DFT (PBEsol) run on MgGeN2(11-20) [R-3m, No. 166], 8.9 Å film finished: ionization potential = 4.41 eV
r2SCAN+rVV10 run on Sn4S5Se3 [P3m1], sheet, 2 layers (remark: doubtful) finished: ionization potential = 6.36 eV
HSE06@PBE run on scotlandite (PbSO3), (010) facet, 8.1 Å film finished: ionization potential = 6.78 eV
revPBE run on Cd2SSe(11-20) [R-3m, No. 166], 7.9 Å film finished: ionization potential = 5.09 eV
HSE03 run on As2Se3 [C2/m, No. 12], sheet, 3 layers (remark: doubtful: the step to a band edge, which was taken from another method's bands, may not hold here) finished: ionization potential = 5.41 eV
DFT-LDA run on Ge2SSe [P21/m], sheet, 1 layer finished: ionization potential = 5.07 eV [expt.: Ge2SSe (alloy, Pnma): ionisation energy = 5.6 eV (XPS)]
DFT (PBEsol) run on GeCrTe3, sheet finished: ionization potential = 5.03 eV
DFT (PBEsol) run on Pb2SnSe3 [Immm], (100) surface, 8.5 Å film finished: ionization potential = 4.53 eV